In experiments on unstrained TiRu (B2, Pm-3m), the band gap is 0 eV (a metal, no gap). Within HSE06, B2 TiRu (shear strain of +6.75% between the [110] and [001] directions) is found to have a theoretical band gap of 0.0 eV.
When unstrained ZnO2 (cubic, Pa-3) is measured, a = 4.871 Å (X-ray diffraction) and the density is 5.6 g/cm³ (X-ray density, Z = 4). cubic ZnO2 ([111] axis strained uniaxially by +1.5%) was studied in HSE06, where its lattice constant a equals 4.906 Å, its density equals 5.478 g/cm³, its mean distance to the nearest neighbour equals 1.678 Å, its shortest distance from Zn to its first shell of neighbours equals 2.111 Å, its longest distance from Zn to its first shell of neighbours equals 2.121 Å and its mean transverse strain equals -0.453 %.
Within PBEsol, Pr2Zr2O5S2 (I4/mmm) is found to have a magnetic moment of 0.4 μB/atom.
Within v2-sregTM, rhombohedral BaMgAgGa (R3m, No. 160) (P = 3 GPa) is found to have a density of states within about 0.2 eV of the Fermi level of 0.646 states/eV per atom and a mean Fermi velocity of 3.406 10⁵ m/s.
triclinic TiAgBr6 (P-1, No. 2) was studied in r2SCAN, where its formation energy equals -1.0 eV/atom.
tetragonal Hf5Al3 (I4/mcm, No. 140) was studied in PET-OMat-S (machine-learned potential), where its bulk modulus equals 113 GPa.
In experiments on PbO (orthorhombic beta, Pbcm) at ambient pressure, the band gap is 2.5 eV. Within r²SCAN+rVV10, beta-PbO (Pbcm) (at 3 GPa) is found to have a theoretical band gap of 2.2 eV.
Within MACE-MPA-0 (machine-learned potential), orthorhombic MnGa6 (Cmcm, No. 63) is found to have a formation energy of -0.1 eV/atom.
Within r2SCAN, CrRhGa (P3m1) is found to have a magnetic moment of 1.1 μB/atom.
Within r2SCAN, monoclinic Li7Ni3 (C2/m, No. 12) is found to have a volume of 13 Å³/atom.
Within revPBE0, orthorhombic Cs4Ag2PAs (Amm2, No. 38) ((100) in-plane biaxial strain of +1.6%, no out-of-plane cell relaxation) is found to have a theoretical band gap of 2.4 eV.
Within PBEsol, orthorhombic Mg3Hg2S4Te (Imm2, No. 44) is found to have a hole mass (harmonic mean over directions) of 0.491 m_e.
TaPt (Pm-3m) was studied in RPA@PBEsol (remark: doubtful: it includes the strain energy of another functional's geometry), where its formation energy equals -0.3 eV/atom.
cubic TiNbCo4 (F-43m, No. 216) was studied in optPBE-vdW, where its density of states within about 0.4 eV of the Fermi level equals 1.572 states/eV per atom, its spin polarisation near the Fermi level equals -8.93 % and its largest spin moment on one atom equals 0.368 μB.
In the lab, MoPO5 (P4/n) at ambient pressure shows a density of 4.06 g/cm³ (single crystal, directly measured density). monoclinic MoPO5 (C2/c, No. 15) (P = 4 GPa) was studied in r2SCAN, where its lattice constant a equals 7.419 Å, its lattice constant b equals 6.953 Å, its lattice constant c equals 7.266 Å, its density equals 4.248 g/cm³ and its mean distance to the nearest neighbour equals 1.623 Å.
orthorhombic CaVO3 (Pnma, No. 62) (P = 4 GPa) was studied in PBEsol, where its magnetic moment equals 0.0 μB/atom.
monoclinic CaMg2Hg3O6 (C2/m, No. 12) was studied in MACE-MPA-0 (machine-learned potential), where its formation energy equals -1.7 eV/atom.
monoclinic BaSnSb2O8 (C2/m, No. 12) was studied in MACE-MPA-0 (machine-learned potential) (remark: without LO-TO splitting), where its highest zone-center phonon equals 768 cm-1.
trigonal HfSn4Se10 (P-3m1, No. 164) ((0001) in-plane biaxial strain of +1%, no out-of-plane cell relaxation) was studied in rev-vdW-DF2, where its electron effective mass equals 0.40 m_e.
triclinic Al2SSeTe (P1, No. 1) (52% unlike-species pairs, P1 ordering) was studied in r²SCAN50, where its onset of strong absorption (10 per μm) equals 6.141 eV, its reflectance at 589 nm equals 13.33 %, its refractive index at 589 nm equals 2.150, its extinction coefficient at 589 nm equals 0.000, its refractive index at 193 nm equals 3.217 and its extinction coefficient at 193 nm equals 0.341.
Within PBEsol, Si6H12N3OP (R3m) is found to have a theoretical band gap of 2.6 eV.
In experiments on unstrained Sr3V2O8 (R-3m), the optical gap is 3.75 eV (powder, diffuse reflectance edge). Sr3V2O8 (C2) (+1.6% biaxial strain in the (001) plane) was studied in r2SCAN, where its theoretical smallest direct gap equals 4.187 eV.
Within HSE06, monoclinic Ag2Al2SeS3 (C2/m, No. 12) is found to have a theoretical smallest direct gap of 3.833 eV.
tetragonal Fe2Ni3Cu (P4/mmm, No. 123) (-0.75% (110) biaxial strain) was studied in PBEsol, where its density of states within about 0.2 eV of the Fermi level equals 0.744 states/eV per atom, its spin polarisation near the Fermi level equals -39.32 %, its largest spin moment on one atom equals 2.511 μB, its energy relative to the unstrained cell equals 0.896 meV/atom and its mean in-plane stress, positive in tension equals -1.783 GPa.
Within evGW@r²SCAN, Pb2ZrSnO6 (Pmm2) is found to have a theoretical smallest direct gap of 4.013 eV.
Within r2SCAN, tetragonal Co5CuP (P4/mmm, No. 123) is found to have a formation energy of 0.0 eV/atom.
Within SCAN, Ti2AuAg (I4/mmm) (remark: doubtful: it includes the strain energy of another functional's geometry) is found to have a formation energy of -0.3 eV/atom.
C5H5Cl3Ti (P21/m) (at 1.5 GPa) was studied in r²SCANh, where its theoretical smallest direct gap equals 3.588 eV.
Within r2SCAN, monoclinic IrSnTe4 (C2/m, No. 12) (0% unlike-species pairs, P2/m ordering) is found to have a lattice constant a of 13.77 Å, a lattice constant b of 4.096 Å, a lattice constant c of 7.100 Å, a density of 7.931 g/cm³ and a mean distance to the nearest neighbour of 2.814 Å.
Sn2BiNbO6 (R3) (+3% uniaxial strain along [11-20]) was studied in LDA (remark: doubtful), where its electron effective mass equals 1.15 m_e.
Within PBEsol, orthorhombic Ni2Au2Sn3 (Amm2, No. 38) is found to have a formation energy of 0.0 eV/atom.
cubic Rb2MnFeC6N6 (Fm-3m, No. 225) ([111] axis strained uniaxially by -0.5%) was studied in r2SCAN, where its magnetic moment equals 0.1 μB/atom.